Simulation summary

Compound & Space group & Case & Method & Remark & Result & lab value \\
\hline
tungsten disulphide & P63/mmc, hexagonal & -2.4% isotropic strain within the (0001) plane & PBE+D3(BJ) & - & static dielectric constant κ 12 & - \\
La2FeAlO6 & P4/mmm & - & DFT-PBEsol & doubtful & net spin moment 0.2 Bohr magnetons per atom & - \\
LaPb2TaO6 & C2/m, monoclinic & - & MACE-MPA-0 (machine-learned potential) & - & GH 36.49 GPa; polycrystalline Young's modulus (Hill) 98.06 GPa & - \\
T′-neodymium copper oxide & - & -1% isotropic strain within the (001) plane & DFT-PBE & - & DOS(EF) 1.627 states/eV per atom; spin polarization P close to the Fermi level 95.11 %; largest local spin magnetic moment μ_spin 2.779 μ_B; elastic strain energy 3.198 meV per atom; mean in-plane stress σ∥ (positive = tensile) -3.859 GPa & Nd2CuO4 (I4/mmm): ordered moment 1.3 μB (for Nd, roughly, at 0.4 K, by neutron scattering, on a single crystal) \\
YAl2Si2 & P-3m1, trigonal & -1.2% uniaxial strain parallel to [1-100] & DFT-PBE & - & V/N 20 Å³ per atom & unstrained YAl2Si2 (P-3m1): volume 20.06 Å³/atom (diffraction) \\
TiNiSi4 & R-3m, rhombohedral & -1.5% uniaxial strain parallel to [1-100] & SevenNet-0 (machine-learned potential) & - & elastic strain energy 0.707 meV per atom; uniaxial stress (+ tensile, − compressive) -0.985 GPa & - \\
WMoO6 & P21 & - & SevenNet-0 (machine-learned potential) & without LO-TO splitting & highest Γ-point phonon frequency 963 cm⁻¹ & - \\
MnFe4Co5 & P2/m, monoclinic & - & DFT-PBEsol & doubtful & V/N 10 Å³ per atom & - \\